Simulation summary

| crystal | space group | system | observed | functional | remark | result |
|---|---|---|---|---|---|---|
| Ca2AuH3 | P-3m1 | - | - | r²SCAN | - | average volume per atom 15.0 Å³ per atom |
| tetragonal BaCsSb | P4/nmm | - | - | HSE06, on r2SCAN+rVV10's cells | - | dE_g/dP (HSE06) 190.3 meV per GPa |
| orthorhombic BeCr2B2 | Immm | - | - | r²SCAN | - | ρ 5.53 g/cm3; energy relative to competing phases 33 meV/atom; atomization energy per atom 4.95 eV/atom; density of states at the Fermi level 0.54 per eV per atom |
| tetragonal AlIr2V3Ti2 | P-4m2 | - | - | GGA-PBE | - | formation energy -0.53 eV/atom |
| cubic NbSBr | F-43m | nonmagnetic calculation | - | r2SCAN+rVV10 | - | average volume per atom 22.1 Å³ per atom |
| tetragonal calcium silicon nitride | I-42d | - | - | GGA-PBE | - | ρ 3.26 g/cm3; energy relative to competing phases -41 meV/atom; atomization energy per atom 5.46 eV/atom |
| Dy2SiTe | C2/m | - | - | GGA-PBEsol | 4f moments left out | magnetization M 0.00 Bohr magnetons per atom |
| orthorhombic AuKTe | Cmcm | - | - | GGA-PBE | - | calculated band gap 1.81 eV |
| LiBH4 | Ama2 | - | LiBH4 (Pnma): formation enthalpy -194 kJ/mol, or -0.335 eV/atom | r²SCAN | - | formation energy -0.35 eV/atom |
| double perovskite WCdBa2O6 | - | - | - | r2SCAN+U | - | bulk modulus B 134 GPa |
| Ti2WRu4Si | P4/mmm | - | - | r²SCAN | - | rigidity modulus 123 GPa; modulus of elasticity 321 GPa |
| orthorhombic lead metastannate | Pnma | - | PbSnO3 (Fd-3m): band gap 2.8 eV (powder, UV-vis diffuse reflectance) | HSE06 | - | calculated band gap 3.11 eV |
| cubic NiTlCsF6 | F-43m | - | - | r2SCAN+U | - | formation energy -2.31 eV/atom |
| tetragonal Ni2LaB2 | I4/mmm | nonmagnetic calculation | - | r²SCAN | - | bulk modulus B 124 GPa |
| trigonal aluminum metaphosphate | P-3c1 | - | - | r2SCAN+rVV10 | - | magnetization M 0.00 Bohr magnetons per atom |
| monoclinic ScP2 | P2_1/c | - | - | r²SCAN | - | formation energy -1.04 eV/atom |
| tetragonal Pt2CoNb | I4/mmm | - | - | r2SCAN+rVV10 | - | formation energy -0.55 eV/atom |
| trigonal Zn2Cu2Eu3P4 | P-3m1 | - | volume 20.62 Å³/atom (diffraction) | r²SCAN | - | average volume per atom 19.5 Å³ per atom |
| tetragonal TaTl2CsS4 | I-42m | - | - | HSE06 | - | calculated direct band gap 3.62 eV |
| trigonal UMn2O6 | P312 | - | - | r2SCAN+U | - | magnetization M 0.22 Bohr magnetons per atom |
| orthorhombic thallium(I) fluoride | Pbcm | - | volume 21.68 Å³/atom (diffraction) | HSEsol | - | average volume per atom 21.5 Å³ per atom |
| hexagonal Er5Si3 | P6_3/mcm | - | - | r²SCAN | 4f moments left out | magnetization M 0.00 Bohr magnetons per atom |
| cubic Ta2HgO6 | Fm-3m | - | - | r²SCAN | - | calculated band gap 0.00 eV |
| cubic TcP2O7 | Pa-3 | - | - | r²SCAN | - | average volume per atom 13.7 Å³ per atom |
| tetragonal barium triselenide | P-42_1m | - | - | r²SCAN | - | magnetization M 0.00 Bohr magnetons per atom |
| monoclinic Ir2PbSe4 | C2/m | - | - | r2SCAN+rVV10 | - | rigidity modulus 33.4 GPa; modulus of elasticity 86.7 GPa |
| hexagonal Cu4NaTeSe3 | P-6m2 | nonmagnetic calculation | - | r²SCAN | - | formation energy -0.30 eV/atom |
| orthorhombic BiTlO2Br2 | Pmmn | - | - | vdW-DF3-opt2 | - | magnetization M 0.00 Bohr magnetons per atom |
| monoclinic vanadium(V) oxide | Cm | nonmagnetic calculation | V2O5 (Pmmn): volume 12.80 Å³/atom (292 K, diffraction) | r²SCAN | - | average volume per atom 14.2 Å³ per atom |
| orthorhombic SiBPO6 | Fdd2 | - | - | GGA-PBE | - | calculated band gap 6.06 eV |
| monoclinic thallium(III) chloride | C2/m | - | - | DD-RSH-CAM with spin-orbit coupling | - | calculated band gap 4.66 eV |
| γ-sodium aluminate | - | - | NaAlO2 (Pna21): formation enthalpy -1133 kJ/mol (298 K) | the RPA on formation and cohesion (on PBEsol's orbitals) | - | formation energy in the random phase approximation -2.83 eV/atom; RPA cohesive energy 5.09 eV/atom |